Calculated properties

In the lab, unstrained Mo3Te4 (R-3) shows a volume of 24.94 Å³/atom (293 K, diffraction). We ran HSE06 on Chevrel-phase Mo3Te4 ((11-20)-plane biaxial strain: +0.8%) and found that its atomic volume is 25.8 Å^3/atom.
We ran vdW-DF-C09 on Ti2VPtN (space group P4/mmm) (-1.5% biaxial strain in the (110) plane) and found that its atomic volume is 12.6 Å^3/atom.
When ordered Ga0.25Al0.75Sb0.25As0.75 (space group P3m1) is calculated with PET-OMAD-S (machine-learned potential), the atomic volume is 24.3 Å^3/atom.
When Rb2Li2ZrSe4 (space group C222) is calculated with CAM-B3LYP, the atomic volume is 31.0 Å^3/atom.